MACE-MPA-0+D3(BJ) (machine-learned potential) run on KGaSnO4 (No. 173) finished: atomic volume = 18 Å3/atom
PET-MAD-S 1.6 (machine-learned potential) run on Pb2CaMoO6 (No. 225) finished: atomic volume = 14 Å3/atom
DFT-PBEsol run on IrPtNi6Si8 (No. 6) finished: atomic volume = 13 Å3/atom
DFT-PBE run on HgP2 (No. 14) finished: atomic volume = 24 Å3/atom
GFN1-xTB (tight binding) run on SnSi11 (No. 156) finished: atomic volume = 23 Å3/atom
vdW-DF-cx run on rock-salt RbH (Fm-3m) finished: atomic volume = 27 Å3/atom [experiment: volume = 27.35 Å³/atom (298 K, diffraction)]
DFT-PBEsol run on GdCrGe3 (No. 194) finished: atomic volume = 18 Å3/atom
DFT-PBEsol run on Cd3SSe2 (R3), +2% biaxial strain in the (0001) plane finished: atomic volume = 28 Å3/atom
PET-OMat-S (machine-learned potential) run on KInSe2 (No. 122), +1% equibiaxial strain in (001) finished: atomic volume = 35 Å3/atom [experiment: unstrained KInSe2 (C2/c): volume = 31.17 Å³/atom (diffraction)]
DFT-r2SCAN run on ordered ScGa0.5Al0.5S3 (No. 8) finished: atomic volume = 20 Å3/atom
DFT-PBE run on ordered Sn0.5Si0.5O2 (No. 65), at a pressure of 8 GPa finished: atomic volume = 10 Å3/atom
DFT-r2SCAN run on Ba2SnRuO6 (Fm-3m) finished: atomic volume = 14 Å3/atom
DFT-r2SCAN run on AlN (F-43m) finished: atomic volume = 10 Å3/atom [experiment: AlN (P63mc): volume = 10.43 Å³/atom (diffraction)]
DFT (LDA) run on PbMgS2 (No. 156) finished: atomic volume = 27 Å3/atom
PET-OMAD-S (machine-learned potential) run on permingeatite (Cu3SbSe4), +3% equibiaxial strain in (001) finished: atomic volume = 22 Å3/atom [experiment: unstrained Cu3SbSe4 (I-42m): volume = 22.59 Å³/atom (diffraction)]
PBE+D3(BJ) run on Bi3SbSe3Te3 (No. 6) finished: atomic volume = 30 Å3/atom